LDA gives Si substituting for P in NaHgPO4 (Cmcm) (1 in 4) (remark: doubtful: it includes the strain energy of another functional's geometry) a substitutional energy of 1.6 eV.

In experiments on MoPt2 (Immm), the volume is 15.06 Å³/atom (diffraction). EAM (force field) gives MoPt2 (C2/m) a mean atomic volume of 15 Å^3/atom.

r2SCAN predicts that the Pt_Rh defect in rhombohedral KRhO2 (potassium rhodium oxide) (R-3m) (sublattice concentration 1/7) (remark: doubtful: two programs disagree under PBEsol) has a substitutional energy of 2.1 eV.

PBEsol gives monoclinic MgZn3Cd2S2Se4 (Cm) an effective mass of electrons of 0.12 m_0.